Simulation summary

Cu₂ScTe₄Y (space group P2/m, No. 10) | HSE06 | average volume per atom 27.7 A^3/atom
AgAuMgPd (space group Pmmm, No. 47) | PBEsol | average volume per atom 16.0 A^3/atom
BeS₄Zn₃ (space group P-43m, No. 215) | LDA | calculated direct gap Eg,dir 2.840 eV
CrAu2 (space group P63/mmc) | r2SCAN (remark: not the ground state; without LO-TO splitting) | highest Γ-point phonon frequency 229 1/cm
Sr2PtO4 (space group Imma), on the lattice of Ca2PtO4 | HSE06 | calculated VBM–CBM gap 2.76 eV
Sn2GePb7 (space group R3m) | HSE06 | calculated VBM–CBM gap 0.00 eV
Zr2Al (space group I4/mcm), on the lattice of Zr2Si | PBEsol | density of states N(E) averaged over approximately EF ± 0.2 eV 0.996 states/eV per atom
scandium mononitride (space group P-6m2, No. 187) | r2SCAN | calculated direct gap Eg,dir 0.193 eV; vs measured: ScN (rock-salt, Fm-3m): smallest direct gap = 2.1 eV
S₂Te₂TiW (space group P-6m2, No. 187) | r²SCAN+rVV10 (remark: without LO-TO splitting) | highest Γ-point phonon frequency 366 1/cm
Ca2BiTaO6 (space group R-3) | SevenNet-0 (machine-learned potential) | average volume per atom 14.5 A^3/atom
NiAs-type CuSn (space group P6₃/mmc, No. 194), (10-10) biaxial strain, ε = +1.2% | HSE06 | average volume per atom 19.1 A^3/atom; vs measured: unstrained CuSn (P63/mmc): volume = 19.33 Å³/atom (diffraction)
Al₃Pt₄W (space group P4/mmm, No. 123) | HSE12+SOC | density of states N(E) averaged over approximately EF ± 0.2 eV 0.332 states/eV per atom
ordered Cd₀.₄Hg₀.₆Te (space group R3m, No. 160), (0001) biaxial strain, ε = -2% | r2SCAN (remark: without LO-TO splitting) | highest Γ-point phonon frequency 156 1/cm
alpha-Ga2O3 (space group R-3c), -3.6% biaxial strain in the (10-10) plane, other dimensions held | LDA | calculated VBM–CBM gap 3.58 eV; vs measured: unstrained Ga2O3 (α, corundum, R-3c): band gap = 5.1 eV
LiZnPS4 (space group I-4) | PBEsol on HSE06 bands + SOC | μp at 300 K (isotropic average) 19.10 cm²/Vs | μh in the basal plane at 300 K 19.89 cm²/Vs | μh,c (300 K) 17.53 cm²/Vs
LiO (space group P-6m2), at 8 GPa | HSE06 | calculated direct gap Eg,dir 4.463 eV; vs measured: LiO (P63/mmc) at ambient pressure: optical gap = 3.0 eV (powder, 295 K, UV/Vis diffuse reflectance)
InPd₂Zn (space group P4/mmm, No. 123) | PBEsol (remark: without LO-TO splitting) | highest Γ-point phonon frequency 201 1/cm
WRuAl2 (space group I4/mmm) | r²SCAN+rVV10 | average volume per atom 14.5 A^3/atom
Ti4ZnInN2 (space group P-6m2) | PET-MAD-S 1.6 (machine-learned potential) | bulk modulus K 136 GPa
Ag2La3In (space group P4/mmm) | SevenNet-0 (machine-learned potential) | average volume per atom 29.3 A^3/atom
F₆PbZn (space group R-3, No. 148) | HSE06 | min. optical phonon freq. at Γ (imag. as negative) 89.60 1/cm
Mg2GaSi (space group C2) | BEEF-vdW | average volume per atom 19.6 A^3/atom
F₄HLi₅ (space group R-3m, No. 166), +3% biaxial (0001) strain at constant perpendicular cell length | r2SCAN | mean distance to the closest neighbouring atom 2.036 angstrom | d_min(F–first shell) 2.033 angstrom | longest F–X distance (X = first-shell neighbor) 2.034 angstrom
AsRh₂SbTi₂ (space group P-4m2, No. 115) | HSE06 | calculated direct gap Eg,dir 1.506 eV | hole eff. mass (directional harmonic avg.) 0.543 m₀ | modulus of rigidity (Hill average) 66.16 GPa | VRH Young's modulus 175.7 GPa | elastic stiffness coefficient c11 262.9 GPa | elastic stiffness coefficient c12 111.8 GPa
AgIn₂Pt (space group P4/mmm, No. 123) | optB88-vdW | average volume per atom 19.6 A^3/atom
HfO₈TiZr₂ (space group C222, No. 21) | GW (G0W0 from r²SCAN) | calculated VBM–CBM gap 4.90 eV
AgBr₃Pb (space group Pm, No. 6), (001) biaxial strain, ε = -1.2% | HSE06+BSE | 589 nm refractive index with excitonic contributions included 2.383
CaRh₃Sc₂ (space group P4/mmm, No. 123) | PBEsol | average volume per atom 17.1 A^3/atom
Co₃CuMo₂ (space group R-3m, No. 166) | PBEsol | bulk modulus K 258 GPa
Ni₅Sn (space group Cmmm, No. 65) | PBEsol | average volume per atom 11.7 A^3/atom
Co4ZrTaSi4 (space group Cmmm) | PET-OMat-S (machine-learned potential) | E_f -0.65 eV/atom
F₆Rb₃Zn (space group P-1, No. 2) | HSE06 | E_f -2.35 eV/atom